Calculated properties

AM05 predicts that cubic manganese monogermanide [P2<sub>1</sub>3] has a calculated band gap of 0.00 eV. When it is measured, the band gap is 0 eV (a metal, no gap).
HSE12s predicts that monoclinic TiRh<sub>2</sub>Al<sub>5</sub> [P2/m] has a calculated band gap of 0.00 eV.
LDA predicts that trigonal Zr<sub>3</sub>Pd<sub>4</sub>In<sub>2</sub> [P-3m1] has a calculated band gap of 0.00 eV.
HSE06+D3(BJ) predicts that rhombohedral PtZr<sub>2</sub>S<sub>3</sub>Se<sub>3</sub> [R3] (in the HfZr<sub>2</sub>S<sub>3</sub>Se<sub>3</sub> lattice) has a calculated band gap of 1.67 eV.
DD-r2SCANH gives triclinic C<sub>4</sub>H<sub>8</sub>N<sub>10</sub>O<sub>8</sub> [P-1] a calculated band gap of 5.33 eV.
MVS predicts that rhombohedral AuSbSn [R-3m] has a calculated band gap of 0.00 eV.
HSE06 predicts that orthorhombic SrCuMg<sub>2</sub>F<sub>8</sub> [Cmmm] has a calculated band gap of 4.56 eV.
HSE06+D3 predicts that monoclinic SiIBr<sub>2</sub> [C2/m] has a calculated band gap of 4.46 eV.
HSE06 gives cubic Cr<sub>2</sub>Ru [Fd-3m] (at 4.5 gigapascals) a calculated band gap of 0.00 eV.
r2SCANh gives tetragonal CsNa<sub>2</sub>AgO<sub>2</sub> [I4/mmm] a calculated band gap of 3.03 eV.
HSE06 gives tetragonal Sb<sub>3</sub>S<sub>2</sub> [I4/mmm] a calculated band gap of 0.00 eV.
HSE06 predicts that monoclinic ordered Ga<sub>0.5</sub>Al<sub>0.5</sub>As<sub>0.5</sub>Sb<sub>0.5</sub> [P2/m] has a calculated band gap of 0.00 eV.
HSE06 predicts that orthorhombic Ta<sub>6</sub>W<sub>5</sub>Nb [Immm] ((001)-plane biaxial strain: -1.5%) has a calculated band gap of 0.00 eV.
mBEEF gives rhombohedral WPt<sub>2</sub>Al<sub>4</sub> [R-3m] a calculated band gap of 0.00 eV.
WC predicts that Cr2B [I4/mcm] (+1% biaxial strain in the (001) plane) has a calculated band gap of 0.00 eV. Experimentally, unstrained Cr2B (tetragonal, I4/mcm) has a band gap of 0 eV (metallic, no gap).
LDA gives cubic Zn<sub>6</sub>TiO<sub>8</sub> [Fm-3m] a calculated band gap of 1.36 eV.
r²SCAN gives orthorhombic Ca<sub>2</sub>MgO<sub>3</sub> [Immm] a calculated band gap of 4.76 eV.
HSE06 gives monoclinic ordered Al<sub>0.6</sub>Ga<sub>0.4</sub>P<sub>0.4</sub>As<sub>0.6</sub> [Cm] a calculated band gap of 2.12 eV.
DD-RSH-CAM gives orthorhombic C<sub>5</sub>H<sub>5</sub>Br<sub>2</sub>N [Pca2<sub>1</sub>] (at 1.5 gigapascals) a calculated band gap of 4.96 eV.
SOGGA11 predicts that orthorhombic PbFBr [Cmcm] (input structure: Cmcm, No. 63) has a calculated band gap of 3.48 eV.
r²SCAN predicts that A-type yttria (-3% [11-20] uniaxial strain) has a calculated band gap of 4.72 eV. When unstrained Y2O3 (Ia-3) is measured, the band gap is 5.6 eV (approximate).
HSE06 predicts that orthorhombic STO [Amm2] has a calculated band gap of 3.41 eV. In the lab, SrTiO3 (perovskite, Pm-3m) shows a band gap of 3.25 eV (ellipsometry).
optB88-vdW predicts that tetragonal AgPbSBr [P4/nmm] has a calculated band gap of 0.00 eV.
CAM-B3LYP predicts that MgCd4Zn3S8 [P3m1] has a calculated band gap of 5.15 eV.
HSE06 predicts that orthorhombic MnAsSiO [Pmma] (remark: not the ground state) has a calculated band gap of 0.00 eV.
HSE06 gives tetragonal V<sub>3</sub>Al [P4/mmm] a calculated band gap of 0.00 eV. In experiments on V3Al (phase not stated), the band gap is 0 eV (a metal, no gap).
HSE06 gives Lu5BiS4 [Immm] a calculated band gap of 0.00 eV.
HSE06 gives orthorhombic Nb<sub>2</sub>PtLi<sub>3</sub> [Pmm2] (in the Nb<sub>2</sub>PtPd<sub>3</sub> lattice) a calculated band gap of 0.00 eV.
HSE06+D3(BJ) gives triclinic C<sub>32</sub>H<sub>34</sub>N<sub>2</sub>O<sub>2</sub>Te<sub>2</sub> [P-1] a calculated band gap of 1.01 eV.
LDA gives trigonal PbZn<sub>3</sub>SSe<sub>3</sub> [P3m1] (in the PbCd<sub>3</sub>SSe<sub>3</sub> lattice) a calculated band gap of 0.72 eV.
HSE06 gives rhombohedral ordered Ga<sub>0.25</sub>Al<sub>0.75</sub>P<sub>0.75</sub>As<sub>0.25</sub> [R3m] (in the GaAl<sub>3</sub>P<sub>3</sub>Sb lattice) a calculated band gap of 2.08 eV.
PBEsol+SOC predicts that tetragonal MgLa<sub>2</sub>NiIn [P4/mmm] ([110]–[001] shear strain: +3%) has a calculated band gap of 0.00 eV.